Computed values

[LDA] Ti4PAsBiSb in P2/m, no. 10, -3% biaxial strain in the (001) plane: density of states within about 0.2 eV of the Fermi level = 0.700 states/eV per atom
[r²SCAN] bcc vanadium metal: density of states within about 0.2 eV of the Fermi level = 1.690 states/eV per atom, mean Fermi velocity = 4.114 10⁵ m/s, Drude plasma energy (mean over directions) = 8.213 eV, resistivity times mean free path, ρλ (mean over directions) = 3.538 10⁻¹⁶ Ω m²; vs lab value: plasma energy 5.16 eV (Drude fit by eye to infrared optical constants)
[PBEsol] GaZn2Ge in R3m, no. 160: density of states within about 0.2 eV of the Fermi level = 0.357 states/eV per atom, mean Fermi velocity = 11.31 10⁵ m/s, elastic constant C11 = 81.86 GPa, elastic constant C12 = 63.51 GPa, elastic constant C13 = 57.71 GPa, elastic constant C33 = 82.87 GPa
[rMS-RPBEl] Y3Au2Ga in P4/mmm, -0.75% uniaxial strain along [100]: density of states within about 0.2 eV of the Fermi level = 0.551 states/eV per atom, energy relative to the unstrained cell = 0.187 meV/atom, uniaxial stress, positive in tension = -0.548 GPa
[HSE03] Ir2Cu2Pd in R-3m, no. 166: density of states within about 0.2 eV of the Fermi level = 0.612 states/eV per atom
[LDA] A15 V3Ir, +2.4% biaxial strain in the (111) plane: density of states within about 0.2 eV of the Fermi level = 0.721 states/eV per atom
[v2-sregTM] TaNi2Al in Fm-3m, no. 225, +1% biaxial strain in the (001) plane, other dimensions held: density of states within about 0.2 eV of the Fermi level = 0.584 states/eV per atom, mean Fermi velocity = 3.594 10⁵ m/s
[rSCAN] Zr6InSi in Pm-3, no. 200: density of states within about 0.2 eV of the Fermi level = 1.254 states/eV per atom
[r²SCAN] NbRu3 in P63/mmc, on the lattice of VRu3: density of states within about 0.2 eV of the Fermi level = 1.153 states/eV per atom
[SOGGA] ScSbTe in P4/nmm, no. 129: density of states within about 0.2 eV of the Fermi level = 0.409 states/eV per atom
[LDA] PdNiGe in P4/nmm, no. 129, -0.5% uniaxial strain along [001]: density of states within about 0.2 eV of the Fermi level = 0.155 states/eV per atom, energy relative to the unstrained cell = 0.225 meV/atom, uniaxial stress, positive in tension = -1.153 GPa
[r²SCAN] TaNbSiC3 in P3m1, no. 156: density of states within about 0.2 eV of the Fermi level = 0.442 states/eV per atom
[LAK] TiTaV2Ge2 in P4mm, no. 99: density of states within about 0.2 eV of the Fermi level = 0.382 states/eV per atom
[r²SCAN] ZrRuNiGa in F-43m, no. 216: density of states within about 0.2 eV of the Fermi level = 0.700 states/eV per atom, mean Fermi velocity = 3.606 10⁵ m/s, Drude plasma energy (mean over directions) = 4.355 eV, resistivity times mean free path, ρλ (mean over directions) = 10.23 10⁻¹⁶ Ω m²
[LDA (VWN)] PbPtS3Te in P3m1, no. 156: density of states within about 0.2 eV of the Fermi level = 0.371 states/eV per atom
[PBEsol] Lu2Rh2Sb in Immm, no. 71, on the lattice of La2Rh2Sb: density of states within about 0.2 eV of the Fermi level = 0.509 states/eV per atom, Drude plasma energy (mean over directions) = 3.538 eV, resistivity times mean free path, ρλ (mean over directions) = 20.19 10⁻¹⁶ Ω m²
[LDA (VWN)] Y3InO in Pm-3m: density of states within about 0.2 eV of the Fermi level = 0.587 states/eV per atom
[r²SCAN] Fe2CoIr6 in P-31m, no. 162: density of states within about 0.2 eV of the Fermi level = 0.772 states/eV per atom, spin polarisation near the Fermi level = -2.01 %, largest spin moment on one atom = 3.123 μB
[LDA] Ta3Ni in Pm-3n: density of states within about 0.2 eV of the Fermi level = 0.975 states/eV per atom
[HSEsol] Sc6In2O in Fm-3m: density of states within about 0.2 eV of the Fermi level = 0.855 states/eV per atom
[HSE06] hcp Co in P63/mmc, +2% uniaxial strain along [1-100], other dimensions held (remark: doubtful: it relaxed to a cell whose proportions differ from the given one's by over 8%): density of states within about 0.2 eV of the Fermi level = 0.582 states/eV per atom, spin polarisation near the Fermi level = -63.20 %, largest spin moment on one atom = 2.240 μB, energy relative to the unstrained cell = -9.687 meV/atom, uniaxial stress, positive in tension = 3.837 GPa; vs lab value: unstrained Co (P63/mmc): ordered moment 1.71 μB (powder, for Co)
[optB86b-vdW] La2InFeO6 in R-3, no. 148, on the lattice of La2GaFeO6: density of states within about 0.2 eV of the Fermi level = 0.657 states/eV per atom, spin polarisation near the Fermi level = -100 %, largest spin moment on one atom = 0.906 μB
[PBEsol] Na2Fe2OS2 in I4/mmm: density of states within about 0.2 eV of the Fermi level = 0.674 states/eV per atom, spin polarisation near the Fermi level = -40.43 %, shear modulus (Hill average) = 31.47 GPa, Young's modulus (Hill average) = 76.88 GPa, elastic constant C11 = 116.0 GPa, elastic constant C12 = 16.44 GPa
[HSE06] Ge3C in P3m1, no. 156: density of states within about 0.2 eV of the Fermi level = 0.146 states/eV per atom
[r2SCAN+SOC] ZrTa2VSi2 in Cm, no. 8: density of states within about 0.2 eV of the Fermi level = 0.683 states/eV per atom
[LDA] MgCoNi2C in P4/mmm, no. 123: density of states within about 0.2 eV of the Fermi level = 0.679 states/eV per atom
[optPBE-vdW] LuOsSi3 in I4mm, on the lattice of LaOsSi3: density of states within about 0.2 eV of the Fermi level = 0.374 states/eV per atom
[rVV10+SOC] VMo2S3Se3 in P3m1, no. 156 (remark: doubtful): density of states within about 0.2 eV of the Fermi level = 0.481 states/eV per atom, largest spin moment on one atom = 0.609 μB
[LDA] ordered W0.375Mo0.625 in C2, no. 5: density of states within about 0.2 eV of the Fermi level = 0.582 states/eV per atom
[r2SCAN+SOC] HfTi3Zn2 in P4mm, on the lattice of HfTi3Cu2: density of states within about 0.2 eV of the Fermi level = 0.850 states/eV per atom
[LDA] ZrPdAg in P4/nmm, no. 129: density of states within about 0.2 eV of the Fermi level = 0.643 states/eV per atom
[BLYP] NiAuIn in Imma, no. 74, +1% uniaxial strain along [010]: density of states within about 0.2 eV of the Fermi level = 0.373 states/eV per atom, energy relative to the unstrained cell = 0.321 meV/atom, uniaxial stress, positive in tension = 0.551 GPa